Simulation summary

[DFT (PBEsol)] Cd2STe (P-4m2), under biaxial strain of +0.75% in the (001) plane: elastic constant C33 = 57.26 GPa, elastic constant C44 = 19.75 GPa, energy relative to the unstrained cell = 0.427 meV/atom, mean in-plane stress, positive in tension = 0.303 GPa, Poisson's ratio (Hill average) = 0.361, longitudinal speed of sound in a polycrystal = 3.562 km/s
[DFT (PBE)] CaAu5 (F-43m) (remark: doubtful: it includes the strain energy of another functional's geometry): formation energy = -0.42 eV per atom
[DFT (PBEsol)] Ti (P6/mmm): lowest optical phonon at the zone centre (negative if imaginary) = 138.6 cm⁻¹
[DFT (LDA)] B1 ScSe: volume = 19.1 Å³ per atom [experiment: volume = 20.09 Å³/atom (diffraction)]